Calculated properties

Compound, Symmetry, Case, Theory, Remark, Result, measured
B1 indium monoarsenide, -, +1.6% biaxial strain in the (111) plane, PBEsol, without LO-TO splitting, highest-frequency Γ mode without LO–TO splitting 118 cm^-1, unstrained InAs (F-43m): highest zone-centre phonon = 214.8 cm⁻¹
LiIO3, P63, +2% uniaxial strain along [0001], PBEsol, -, total energy per atom referenced to zero strain 0.643 meV per atom; axial stress under uniaxial loading (tensile positive) 1.137 GPa, -
trigonal TaSiC2, No. 156, -, PBE, -, K0 203 GPa, -
trigonal ordered Cd0.5Zn0.5Se, No. 156, -, PBE+D3(BJ), -, directionally averaged hole effective mass (harmonic mean) 0.250 mₑ, -
hcp elemental cadmium, -, -3% biaxial strain in the (10-10) plane, PBEsol, -, lowest optical phonon frequency at Γ (imaginary shown as negative) 16.56 cm^-1, -
rhombohedral vanadium molybdenum carbide VMoC2, No. 166, -, PET-OMat-S (machine-learned potential), -, volume per atom 9.7 Å³ per atom, -
MnP-type palladium monogermanide, No. 62, -, MACE-MPA-0 (machine-learned potential), -, formation energy from the elements -0.46 eV atom⁻¹, -
mu-Co6Nb7, -, +1% uniaxial strain along [0001], MS2, -, D(E) averaged from about 0.4 eV below to about 0.4 eV above EF 0.970 states/eV per atom, -
vanadium chromium chloride VCrCl6, -, "two-dimensional (2D) nanosheet, +1% uniaxial strain in its plane, at right angles to a shortest lattice vector", r2SCAN, -, largest atomic spin magnetic moment 2.952 μB, -
K2TeOF4, Cmcm, at 1.5 GPa, PET-OMat-S (machine-learned potential), -, volume per atom 17.8 Å³ per atom, K2TeOF4 (Cmcm) at ambient pressure: volume = 17.95 Å³/atom (diffraction)
cubic perovskite VBaO3, -, -, PBEsol, -, K0 188 GPa, -
MgZnAl4O8, Cm, +0.75% biaxial strain in the (001) plane, r2SCAN, -, a 17.05 Å; b 3.082 Å; unit cell dimension c 5.248 Å; theoretical density 3.945 g/cm3; avg. NN distance rNN 1.893 Å; d_min(Al–first shell) 1.762 Å, -
hexagonal ReSSe, No. 186, -, LDA, doubtful: it includes the strain energy of another functional's geometry, formation energy from the elements -0.30 eV atom⁻¹, -
orthorhombic HgCdPCl, No. 25, +2.4% biaxial strain in the (010) plane, PBE+D3(BJ), -, volume per atom 29.2 Å³ per atom, -
cadmium iron bromide CdFeBr4, -, "two-dimensional (2D) nanosheet, on the lattice of MnFeBr4", PBE, -, Fermi-level density of states 0.766 states/eV per atom; spin polarisation near the Fermi level -100 %; largest atomic spin magnetic moment 3.451 μB, -
triclinic TaYBr2Cl6, No. 1, +0.5% uniaxial strain along [001], PBE, -, CBM effective mass 2.19 mₑ, -
rhombohedral lithium bismuthate, No. 167, -, PBEsol, -, theoretical density 7.290 g/cm3; avg. NN distance rNN 1.947 Å; a 5.407 Å; unit cell dimension c 14.25 Å; mean distance between the bismuth site and the 6 closest atoms 2.118 Å, -
hexagonal tin antimonide, No. 191, -, PBEsol, -, D(E) averaged from about 0.2 eV below to about 0.2 eV above EF 0.509 states/eV per atom; average vF 13.63 10⁵ m/s, -
tetragonal ZrSi4GeN8, No. 82, -0.8% biaxial strain in the (001) plane, GFN1-xTB (tight binding), -, calculated band gap Eg 2.09 eV, -
trigonal HgCdSTe, No. 156, +1% uniaxial strain along [0001], PBE+D3(BJ), -, lowest optical phonon frequency at Γ (imaginary shown as negative) 19.28 cm^-1, -
hexagonal samarium metal, No. 194, -, PBE, -, volume per atom 38.6 Å³ per atom, volume = 33.79 Å³/atom (diffraction)
In4TeSeS2, -, sheet, PBE, without LO-TO splitting, highest-frequency Γ mode without LO–TO splitting 272 cm^-1, -
hexagonal Mo-Co compound MoCo9, No. 187, -, PET-OMat-S (machine-learned potential), -, single-crystal elastic constant C44 80.70 GPa; Poisson's ratio (Voigt–Reuss–Hill average) 0.311; longitudinal sound speed in the polycrystalline material 5.684 km/s; vt (polycrystal) 2.975 km/s; θD from the mean sound velocity 440.5 K, -
hexagonal sodium tin nitride NaSnN, No. 186, -, PBEsol, -, single-crystal elastic constant C33 89.02 GPa; single-crystal elastic constant C44 15.34 GPa; Poisson's ratio (Voigt–Reuss–Hill average) 0.253; longitudinal sound speed in the polycrystalline material 4.559 km/s; vt (polycrystal) 2.621 km/s; θD from the mean sound velocity 334.9 K, -
AgBiO2, Pmc21, "+2% biaxial strain in the (001) plane, other dimensions held", PBE+D3, -, calculated band gap Eg 0.53 eV, -
tetragonal ordered Ga0.8Al0.2Sb, No. 82, -, MACE-MPA-0 (machine-learned potential), without LO-TO splitting, highest-frequency Γ mode without LO–TO splitting 281 cm^-1, -
orthorhombic BiCsSeTe, No. 25, -, LDA, -, volume per atom 46.8 Å³ per atom, -
hexagonal Mg-Li compound Mg7Li, No. 187, "-1.5% biaxial strain in the (0001) plane, other dimensions held", MEAM (force field), -, total energy per atom referenced to zero strain 2.641 meV per atom; average of the two in-plane principal stresses (tension taken as positive) -1.290 GPa, -
rhombohedral gallium aluminum oxide GaAlO3, No. 161, +0.5% biaxial strain in the (0001) plane, LDA, -, a 4.875 Å; unit cell dimension c 13.05 Å; theoretical density 5.369 g/cm3; avg. NN distance rNN 1.876 Å; d_min(O–first shell) 1.868 Å; maximum distance from O to its first-shell neighbors 2.077 Å, -
tetragonal Zn3S2Te, No. 119, -4.5% biaxial strain in the (001) plane, Stillinger-Weber (force field), -, lowest optical phonon frequency at Γ (imaginary shown as negative) 87.40 cm^-1, -
TiCoO2Br2, -, "two-dimensional (2D) nanosheet, -2% uniaxial strain in its plane, at right angles to a shortest lattice vector", LDA, -, calculated band gap Eg 0.00 eV, -
orthorhombic cadmium manganese oxide Cd2MnO4, No. 69, -, PBEsol, -, volume per atom 11.2 Å³ per atom, -